Calculated properties

compound, space group, experiment, functional, mean atomic volume [A^3/atom]
hexagonal Fe2BP3O12, "P63/m, No. 176", "volume = 11.49 Å³/atom (293 K, diffraction)", PBE0, 11.7
rutile SnO2, P42/mnm, volume = 11.92 Å³/atom (diffraction), PBE0, 12.0
hexagonal Ni13Nd3B2, "P6/mmm, No. 191", volume = 13.14 Å³/atom (diffraction), PBE+D3, 12.9
cryolite (AlNa3F6), -, "volume = 11.79 Å³/atom (295 K, diffraction)", rVV10, 11.8